Q: What does SevenNet-l3i5 (machine-learned potential) give for ZnRh2Se4 in C2/m (remark: without LO-TO splitting)?
A: The highest phonon wavenumber at q = 0 (without LO–TO splitting) is 210 cm⁻¹.

Task: estimate the r²SCAN result for Hf2Co3Si4 in P-3m1, trigonal.
Answer: power reflection coefficient at 589 nm 43.61 %, 589 nm refractive index 3.179, absorption index k at 589 nm 2.255, 193 nm refractive index 2.031 and absorption index k at 193 nm 2.976

Task: estimate the TASK result for Sr3W2N6 in I4/mmm, tetragonal (on the lattice of Ca3W2N6).
Answer: average DOS within approximately ±0.4 eV of the Fermi level 0.069 states/eV per atom

Task: estimate the PBEsol result for ZrSi4C4Sn in Cm, monoclinic.
Answer: formation enthalpy 0.14 eV per atom

Q: What does GFN1-xTB (tight binding) give for TiO2 in P63/mmc, hexagonal (at 4 GPa)?
A: The volume per atom is 20.1 A^3/atom.
Measurements on TiO2 (P42/mnm) at ambient pressure find a volume of 10.41 Å³/atom (diffraction).

Q: What does r²SCAN give for Ba2MnSe4 in I4/mmm (remark: not the ground state)?
A: The theoretical band gap is 0.00 eV.

Task: estimate the vdW-DF-cx result for BaCuSi2 in Cmcm, orthorhombic.
Answer: volume per atom 21.0 A^3/atom

Task: estimate the PET-OMat-S (machine-learned potential) result for Pd7Ge in Fm-3m, cubic (remark: without LO-TO splitting).
Answer: highest phonon wavenumber at q = 0 (without LO–TO splitting) 227 cm⁻¹

Q: What does SevenNet-l3i5 (machine-learned potential) give for ScBiIn2O6 in P-6m2?
A: The Voigt–Reuss–Hill shear modulus is 43.55 GPa, the Young's modulus (Voigt–Reuss–Hill average) is 118.1 GPa, the stiffness matrix element C11 is 204.9 GPa, the stiffness matrix element C12 is 139.4 GPa, the stiffness matrix element C13 is 99.80 GPa and the stiffness matrix element C33 is 167.3 GPa.

Task: estimate the PBEsol result for Y2MnNi4Sb3 in P-4m2, tetragonal.
Answer: wavenumber of the lowest-lying optical phonon at the Brillouin zone centre (negative if imaginary) 39.09 cm⁻¹

Task: estimate the r²SCAN result for Y2Ir6B in Fm-3m, cubic (+2% biaxial strain in the (001) plane, other dimensions held).
Answer: average DOS within approximately ±0.2 eV of the Fermi level 0.454 states/eV per atom and avg. in-plane stress (+ = tension) 9.774 GPa

Task: estimate the r²SCAN result for NaLiZnTe2 in I-4m2, tetragonal.
Answer: hole conductivity effective mass (directional harmonic mean) 0.548 m_0

Task: estimate the PBEsol result for TiPt4Cu in F-43m, cubic (on the lattice of TiCo4Cu).
Answer: average DOS within approximately ±0.2 eV of the Fermi level 0.527 states/eV per atom, Voigt–Reuss–Hill shear modulus 263.4 GPa, Young's modulus (Voigt–Reuss–Hill average) 719.1 GPa, stiffness matrix element C11 1134 GPa, stiffness matrix element C12 764.0 GPa and stiffness matrix element C44 333.6 GPa

Task: estimate the HSE06+D3 result for CH4N2S in Pmc21.
Answer: theoretical band gap 4.61 eV

Q: What does r2SCAN+SOC give for Mg3NbIr4 in P4/mmm, tetragonal?
A: The volume per atom is 15.0 A^3/atom.

Task: estimate the r²SCAN result for ZrNi2Sn in Fm-3m, cubic.
Answer: average DOS within approximately ±0.2 eV of the Fermi level 0.543 states/eV per atom and average Fermi velocity 3.868 10⁵ m/s

Q: What does HSE06 give for Pb5Se2I6 in C2/m, monoclinic?
A: The theoretical smallest direct gap is 2.280 eV.

Q: What does HISS+SOC give for Zn2HfZrN4 in P2/m, monoclinic?
A: The theoretical band gap is 2.93 eV.

Q: What does HSE06+D3(BJ) give for C10H8BrP3O2 in P21/m?
A: The conduction-band effective mass is 2.14 m_0.

Task: estimate the r²SCAN result for CrPd12Sn3 in P4/mmm.
Answer: theoretical band gap 0.00 eV

Q: What does WC give for Fe6GaSn in P-6m2?
A: The total magnetic moment per atom is 1.66 Bohr magnetons per atom.

Task: estimate the OFR2 result for HfCo4Al5 in P4/mmm, tetragonal.
Answer: formation enthalpy -0.55 eV per atom

Q: What does LDA give for Nb3MoN4 in P-6m2, hexagonal?
A: The average DOS within approximately ±0.2 eV of the Fermi level is 0.269 states/eV per atom.

Task: estimate the LDA result for WFe2Ni in P4/mmm, tetragonal (+1.6% biaxial strain in the (001) plane) (remark: doubtful).
Answer: energy relative to the unstrained structure 6.600 meV per atom and avg. in-plane stress (+ = tension) 5.822 GPa

Q: What does OFR2 give for CuSn2O3 in P4mm, tetragonal?
A: The average DOS within approximately ±0.4 eV of the Fermi level is 0.260 states/eV per atom.

Task: estimate the HSE06+D3 result for CB4Cl6O in R3m, rhombohedral (at 1 GPa).
Answer: (V − V_0)/V_0 -10.62 %

Q: What does MACE-MPA-0+D3(BJ) (machine-learned potential) give for HgMg4Se2Te3 in R3m, rhombohedral (+1.6% uniaxial strain along [11-20], other dimensions held)?
A: The energy relative to the unstrained structure is 1.620 meV per atom and the uniaxial stress (tension positive) is 1.042 GPa.

Q: What does r²SCAN give for ZnSnCl6 in P3, trigonal?
A: The conduction-band effective mass is 0.79 m_0.

Task: estimate the r²SCAN result for S in Pnnm, orthorhombic (+3% biaxial strain in the (001) plane).
Answer: theoretical smallest direct gap 2.601 eV

Task: estimate the HSE06 result for SrCa2TeN4 in Pmn21, orthorhombic.
Answer: calculated density 3.985 g/cm3, average nearest-neighbor distance ⟨d_NN⟩ 2.094 Å, cell parameter a 7.834 Å, lattice parameter b 6.467 Å, unit-cell parameter c 5.781 Å and average distance from the Te site to its 4 nearest neighbors 1.934 Å

Q: What does PBEsol give for Ag2GaBSe4 in Ama2, orthorhombic?
A: The volume per atom is 21.8 A^3/atom.

Task: estimate the HSE06 result for AgIn2F7 in R-3m, rhombohedral (-2.25% uniaxial strain along [0001], other dimensions held).
Answer: average nearest-neighbor distance ⟨d_NN⟩ 2.171 Å, distance from silver to the closest atom in its first coordination shell 2.491 Å and first-shell Ag bond distance (max.) 2.717 Å